According to GGA-PBEsol, rock-salt CsH in Fm-3m has a volume of 31 Å³ per atom. When it is measured, the volume is 32.40 Å³/atom (diffraction).

At the SOGGA11 level, InPd3Sn2 in P-6m2 (at 2 GPa) shows a volume of 21 Å³ per atom.

According to r²SCAN, Pd5SY in P4/mmm has an energy of formation of -0.6 eV per atom.

At the MS0 level, SrCuSn in P63/mmc shows a density of states within about 0.2 eV of the Fermi level of 0.766 states/eV per atom.